We ran BEEF-vdW, on RPBE's structures on the (301) surface of Pd6CuSn2 (P42/mnm) (slab: large) and found that its ΔE<sub>ads</sub> of O* (DFT, BEEF-vdW) is 1.13 eV. We ran r2SCAN meta-GGA on Na3Mn2SbO6 (C2/m) and found that its net magnetization is 0.0 μB per atom. We ran r2SCAN+D4 on silicon monoselenide (Pnma) and found that its cell volume per atom is 22 Å3/atom. We ran HSE06 hybrid DFT on CaWF6 (R-3m) and found that its cell volume per atom is 19 Å3/atom. We ran r2SCAN meta-GGA on the (010) surface plane of Ir<sub>5</sub>Nb (Cmmm) and found that its surface energy γ is 2.9 J m-2. We ran the study of adsorption in BEEF-vdW (on RPBE's structures) on the (131) surface plane of IrNi<sub>2</sub> (Cmcm) and found that its BEEF-vdW ensemble spread of the H* binding energy is 0.08 eV, its BEEF-vdW ensemble standard deviation of the CO adsorption energy is 0.15 eV and its BEEF-vdW ensemble spread of the difference between the H* and CO* binding energies is 0.11 eV. When the (100) surface plane of Cs<sub>3</sub>GeSe<sub>3</sub> (C2/c) is calculated with the study of adsorption in HSE06+D4 (starting from r2SCAN+rVV10's structures), the HSE06-D4 adsorption energy of CO is -0.33 eV. We ran r2SCAN+rVV10 on Hf3GeO8 (I-42m) and found that its hole polaron level above the VBM is 1.55 eV and its E<sub>ST</sub> (hole) is 0.51 eV. We ran the study of adsorption in HSE06+D4 (starting from r2SCAN's structures) on the (100) surface of rock-salt ZrN (Fm-3m) and found that its HSE06+D4 adsorption energy of hydrogen is -0.31 eV. When a neutral O vacancy in Ruddlesden–Popper Ti<sub>2</sub>Sr<sub>3</sub>O<sub>7</sub> is calculated with r2SCAN meta-GGA, the ΔM<sub>tot</sub> per vacancy is 0.00 μ_B. We ran r2SCAN+rVV10 on the (001) surface of SbTeSe4 (P2/m) and found that its surface energy γ is 0.2 J m-2. We ran r2SCAN meta-GGA on In<sub>3</sub>TeS<sub>3</sub> (I-43m) and found that its net magnetization is 0.0 μB per atom. When Ag on As's site in CuAsSe (Pbcn) is calculated with the study of a defect in HSE06 (with r2SCAN's lattice and size correction), the defect acceptor charge transition level (CTL) relative to E<sub>V</sub> from the HSE06 hybrid functional is 0.16 eV and the HSE06-calculated depth ΔE of the deepest defect level from the closer of E<sub>c</sub> and E<sub>v</sub> is 0.23 eV. We ran r2SCAN+rVV10 on the (110) surface of Sr4Hf3TiO12 (Im-3m) and found that its surface energy γ is 1.5 J m-2. We ran r2SCAN+rVV10 on the (310) surface plane of copper tantalum telluride (P-43m) (remark: may be polar) and found that its surface energy γ is 0.7 J m-2. When ScGa11Si36C36N12 (Cm) is calculated with r2SCAN meta-GGA, the net magnetization is 0.0 μB per atom. We ran r2SCAN meta-GGA on KAs (P2<sub>1</sub>2<sub>1</sub>2<sub>1</sub>) and found that its ΔE<sub>f</sub> is -0.6 eV/atom. Experiment gives KAs (P212121) a formation enthalpy of -102.9 kJ/mol (298 K). We ran r2SCAN meta-GGA on MgAg2Zn (Fm-3m) and found that its ΔE<sub>f</sub> is -0.1 eV/atom. We ran RPBE on the (100) surface plane of Cu<sub>2</sub>LaGe<sub>2</sub> (I4/mmm) (remark: on (100), next to Cu, Ge and La) and found that its RPBE energy barrier for dissociative chemisorption of N<sub>2</sub>(g) is 1.23 eV, its DFT-RPBE N<sub>2</sub> dissociation barrier relative to the adsorbed molecule is 1.51 eV, its RPBE transition-state energy for N<sub>2</sub> dissociation is 1.23 eV and its DFT-RPBE energy of side-by-side N<sub>2</sub> dissociation products is 0.45 eV. When the (10-10) surface plane of Ru<sub>3</sub>Sc<sub>5</sub> (P6<sub>3</sub>/mcm) is calculated with r2SCAN meta-GGA, the surface energy γ is 1.4 J m-2. We ran r2SCAN, against HSE06's band edges on S in an interstitial position in MoBi<sub>2</sub>O<sub>6</sub> (Aea2) and found that its E<sub>C</sub> − E<sub>D</sub> is 0.98 eV, its acceptor level position above E<sub>v</sub> is 2.59 eV and its deepest defect level measured from the nearest band edge is 0.98 eV. When InNi<sub>2</sub>Ge (P2<sub>1</sub>/m) is calculated with r2SCAN meta-GGA, the average vacancy-set energy is 1.61 eV. We ran HSEsol on VHfO<sub>4</sub> (P2/c) and found that its computed E<sub>g</sub>^dir is 2.77 eV, its mass per unit volume is 8.13 g/cm^3 and its formation energy ΔE<sub>cp</sub> relative to the most competing phases is -2 meV atom⁻¹. When In<sub>3</sub>AsSe<sub>6</sub> (P-1) is calculated with r2SCAN+rVV10, the bulk elastic modulus is 26 GPa. When Zn<sub>2</sub>La<sub>4</sub>O (Fd-3m) is calculated with r2SCAN meta-GGA, the cell volume per atom is 25 Å3/atom. When CuNi<sub>2</sub>B (C2/m) is calculated with r2SCAN meta-GGA, the computed energy band gap is 0.0 eV. We ran r2SCAN meta-GGA on Ga<sub>2</sub>YGdO<sub>6</sub> (Pmc2<sub>1</sub>) and found that its net magnetization is 0.0 μB per atom. We ran HSE06 hybrid DFT on Zn2NCl (Pna21) and found that its computed energy band gap is 3.5 eV. Measurements on it find a band gap of 3.21 eV. We ran r2SCAN+rVV10 on Zr<sub>2</sub>HfO (Pnna) and found that its bulk elastic modulus is 149 GPa. We ran the RPA on the rivals' mixture (on r2SCAN's orbitals) on ZrLuN<sub>2</sub> (R-3m) and found that its RPA energy with respect to decomposition products is 14 meV atom⁻¹. When the (111) surface plane of Co<sub>21</sub>W<sub>2</sub>B<sub>6</sub> (Fm-3m) is calculated with RPBE, the RPBE adsorption energy of H is -0.61 eV, the RPBE-calculated adsorption energy E<sub>ads</sub> for CH<sub>3</sub> is 0.67 eV and the RPBE adsorption energy of H relative to that of CH<sub>3</sub> is -1.28 eV. When chalcopyrite SnBeAs<sub>2</sub> is calculated with r2SCANh, the computed energy band gap is 1.4 eV.